At the r2SCAN meta-GGA level, a neutral native H interstitial in SrBeAsH (space group P3m1, No. 156) (36-site supercell) shows a computed maximum gap around the Fermi energy of 1.404 eV and a computed HOMO-LUMO gap of 0.000 eV.

According to v2-sregTM, a neutral Ca vacancy defect (site 2 of 3) in Ca$_5$As$_4$P$_4$ (space group C2/m, No. 12) (26-site supercell) has a computed maximum gap around the Fermi energy of 0.815 eV.

At the HSE06 hybrid DFT level, a B atom occupying a Ge lattice site in BaSrGeS$_4$ (space group P2$_1$/m, No. 11) (12.5% B doping) shows a computed maximum gap around the Fermi energy of 3.160 eV and a computed HOMO-LUMO gap of 0.000 eV.

According to vdW-DF-C09, LuScHfO$_5$ (space group Cmc2$_1$, No. 36) has a computed maximum gap around the Fermi energy of 4.616 eV and a computed HOMO-LUMO gap of 4.616 eV.

According to PBEsol0, neutral Ga on the In site (site 3 of 3) in In$_3$Ga$_4$AsSb$_6$ (space group P1, No. 1) (28-site supercell) has a computed maximum gap around the Fermi energy of 0.831 eV and a computed HOMO-LUMO gap of 0.831 eV.

According to HSE06 hybrid DFT, a Cd atom occupying a Ga lattice site (site 4 of 4) in ordered GaP$_{0.875}$As$_{0.125}$ (space group Fmm2, No. 42) (1/24 substitution) has a computed maximum gap around the Fermi energy of 2.056 eV and a computed HOMO-LUMO gap of 0.000 eV.

At the HSE06 hybrid DFT level, an O atom occupying a N lattice site (4-fold site) in LiCaMgSiN$_3$ (space group C2/m, No. 12) (1/12 substitution) shows a computed maximum gap around the Fermi energy of 2.462 eV, a computed HOMO-LUMO gap of 1.113 eV, a total magnetic moment per cell of 1 μ_B and a largest on-site spin moment of 0.062 μ_B. In experiments on LiCaMgSiN3 (C2/m), the band gap is 4.6 eV (powder, doped, UV/vis reflectance edge).

According to HSE06 hybrid DFT, a neutral Br vacancy defect (site 1 of 2) in KScIn$_2$Br$_6$ (space group R3, No. 146) (30-site supercell) (remark: doubtful: a hybrid seldom loses a moment, so this one has probably kept a false state from its start) has a computed maximum gap around the Fermi energy of 2.501 eV, a computed HOMO-LUMO gap of 0.000 eV, a total magnetic moment per cell of 0.000 μ_B and a largest on-site spin moment of 0.004 μ_B.

According to ωB97X, Cu$_2$ZnSnS$_4$ (space group I$\bar{4}$2m, No. 121) has a computed maximum gap around the Fermi energy of 5.839 eV and a computed HOMO-LUMO gap of 5.839 eV.

According to HSE06 hybrid DFT, a neutral native Cs interstitial in Cs$_2$Y$_2$S$_3$Te (space group P3m1, No. 156) (32-site supercell) has a computed maximum gap around the Fermi energy of 1.787 eV and a computed HOMO-LUMO gap of 0.000 eV.

At the DFT-LDA level, NbCoGe (space group F$\bar{4}$3m, No. 216) shows a computed maximum gap around the Fermi energy of 1.061 eV and a computed HOMO-LUMO gap of 1.061 eV.

At the r²SCAN+rVV10 level, C substituting for N (site 6 of 8) in Ga7AlN8 (space group P3m1) (4.17% C) (remark: doubtful) shows a computed maximum gap around the Fermi energy of 2.248 eV.

At the HSE06+D3(BJ) level, a Hg atom occupying a Tl lattice site in SrTl$_2$O$_2$ (space group R$\bar{3}$m, No. 166) (1/14 substitution) shows a computed maximum gap around the Fermi energy of 1.039 eV, a computed HOMO-LUMO gap of 0.804 eV, a total magnetic moment per cell of 1 μ_B and a largest on-site spin moment of 0.189 μ_B.

At the DD-r²SCANH level, Ni substituting for Mg in zinc-blende MgSe (space group F-43m) (1 in 27) (remark: doubtful) shows a computed maximum gap around the Fermi energy of 3.415 eV and a computed HOMO-LUMO gap of 3.415 eV. As measured, undoped MgSe (zincblende, F-43m) has a band gap of 4.0 eV.

At the SCAN+rVV10 level, Al substituting for Ga in ZnGa2Se4 (space group P-42m) (1 in 8) shows a computed maximum gap around the Fermi energy of 1.631 eV and a computed HOMO-LUMO gap of 1.631 eV. When undoped ZnGa2Se4 (phase not stated) is measured, the band gap is 2.2 eV (298 K, approximate value).

According to HSE06 hybrid DFT, a neutral S vacancy (site 1 of 2) in Cd6S4SeTe (space group R3) (24-atom cell) has a computed maximum gap around the Fermi energy of 1.851 eV and a computed HOMO-LUMO gap of 1.851 eV.